crystal & symmetry & system & method & remark & result & measured \\
\hline
hexagonal close-packed lanthanum & - & - & r2SCAN & - & volume 38.0 Å³ per atom & La (Fm-3m): volume 37.30 Å³/atom (diffraction) \\
TaMoNbWN4 & Pmm2 & +1.5% shear strain between [100] and [010] & PBE & - & density of states within about 0.2 eV of the Fermi level 0.404 states/eV per atom; energy relative to the unstrained cell 1.218 meV/atom; shear stress 2.487 GPa & - \\
hcp iridium & - & ε$_{biax}$ = +2% in the (0001) plane, all other strains zero & LAK & - & density of states within about 0.2 eV of the Fermi level 1.307 states/eV per atom; energy relative to the unstrained cell 24.46 meV/atom; mean in-plane stress, positive in tension 12.93 GPa & - \\
LaHfNO$_2$ & I2$_1$2$_1$2$_1$ & - & PBEsol & - & theoretical smallest direct gap 2.633 eV & LaHfNO2 (Pnma): band gap 3.35 eV \\
HfSSe & - & ultrathin sheet, biaxially strained in plane by +1% & r2SCAN+rVV10 & - & ionization potential 6.23 eV & - \\
Fe$_2$Ni$_5$ & C2/m & - & PBEsol & - & lattice constant a 8.177 Å; lattice constant b 2.461 Å; lattice constant c 7.414 Å; density 9.065 g/cm³; mean distance to the nearest neighbour 2.442 Å; β of the conventional cell 95.73 ° & - \\
ordered Si$_{0.5}$Ge$_{0.125}$Sn$_{0.375}$ & Cm & biaxial ε$_∥$ = +2.4%, (001) plane & r2SCAN & - & density of states within about 0.2 eV of the Fermi level 0.019 states/eV per atom; energy relative to the unstrained cell 10.38 meV/atom; mean in-plane stress, positive in tension 2.609 GPa & - \\
Ti$_3$AlC & Pm$\bar{3}$m & - & LDA & - & density of states within about 0.2 eV of the Fermi level 0.589 states/eV per atom & - \\
PbSi$_4$CGe$_4$ & R3m & P = 6 GPa & rev-vdW-DF2 & - & volume 19.0 Å³ per atom & - \\
γ-silver iodide & - & starting from the zincblende phase & PBE+D3(BJ) & - & energy relative to the P4/nmm structure 10.93 meV/atom & - \\
Ag$_2$BiPS$_4$ & C2/m & - & PET-OMat-S+D3(BJ) (machine-learned potential) & - & volume 19.2 Å³ per atom & - \\
MgAg$_2$ & P6$_3$/mmc & - & r2SCAN & doubtful: the k-mesh, or the interpolation on it, may be too coarse & density of states within about 0.4 eV of the Fermi level 0.357 states/eV per atom & - \\
4H-silicon carbide & P6$_3$mc & biaxial ε$_∥$ = +0.8%, (11$\bar{2}$0) plane & PBEsol & - & volume 10.5 Å³ per atom & unstrained SiC (R3m): volume 10.33 Å³/atom (diffraction) \\
Na$_6$Cl$_5$Br & Cmmm & ε$_{biax}$ = -1.5% in the (010) plane, all other strains zero & PBE & - & theoretical smallest direct gap 4.906 eV & - \\
Pb3Se2Te & P-3m1 & - & MACE-MPA-0 (machine-learned potential) & - & lowest optical phonon at the zone centre (negative if imaginary) 35.30 cm⁻¹ & - \\
orthorhombic Na₃AlCSe & Ima2 & (001) biaxial strain, ε = +2% & PBEsol & - & longest distance from Se to its first shell of neighbours 3.264 Å; strain normal to the (001) plane -1.639 % & - \\
HfZrTi$_2$O$_8$ & Cm & - & GLLB-SC & doubtful & hole mass (harmonic mean over directions) 6.069 m_e & - \\
Cd2Zn3Se2Te3 & Cm & - & SevenNet-l3i5 (machine-learned potential) & - & volume 29.6 Å³ per atom & - \\
FeCo$_6$ & Cmcm & - & MEAM (force field) & - & shear modulus (Hill average) 46.68 GPa; Young's modulus (Hill average) 129.3 GPa; Poisson's ratio (Hill average) 0.385; longitudinal speed of sound in a polycrystal 5.488 km/s; transverse speed of sound in a polycrystal 2.376 km/s; elastic Debye temperature 351.5 K & - \\
MnFeCoNi$_9$ & P4mm & - & PET-OMat-S (machine-learned potential) & - & volume 11.0 Å³ per atom & - \\
PbSe & - & sheet & HSE06 & - & electron affinity 3.05 eV & - \\
ordered Mg$_{0.25}$Zn$_{0.75}$O & Pmm2 & - & PBE & - & mean electron mass 0.20 electron masses & - \\
WSSe & P$\bar{6}$m2 & biaxial ε$_∥$ = +1%, (0001) plane & GFN1-xTB (tight binding) & doubtful & hole mass (harmonic mean over directions) 1.148 m_e & - \\
cubic sodium molybdate & - & uniaxial strain ∥ [001]: +0.5% & r2SCAN & doubtful & mean electron mass 4.86 electron masses & - \\